Calculated properties

According to DFT-PBEsol, Al4AsPSb2 in Cm (-1.5% uniaxial strain along [001]) has a V/N of 25 A^3/atom.
At the DFT-r2SCAN level, FeLa2O6Zn in R-3 shows a V/N of 12 A^3/atom.
At the DFT-r2SCAN level, CoCsH6Zn in P312 (at 3 GPa) shows a V/N of 11 A^3/atom.
At the rev-vdW-DF2 level, In2SSeTe in Pm shows a V/N of 29 A^3/atom.
At the PET-OMat-S (machine-learned potential) level, P3W2 in C2/m shows a V/N of 16 A^3/atom.
According to DFT-r2SCAN, MgCd3Te4 in Pmm2 has a V/N of 35 A^3/atom.
At the DFT-r2SCAN level, MgZn2O3 in P-3m1 shows a V/N of 10 A^3/atom.
At the r²SCAN+D3(BJ) level, Sb2AsS2 in C2/m (+2.25% biaxial strain in the (001) plane) shows a V/N of 25 A^3/atom. Measurements on unstrained Sb2AsS2 (C2/m) find a volume of 24.04 Å³/atom (diffraction).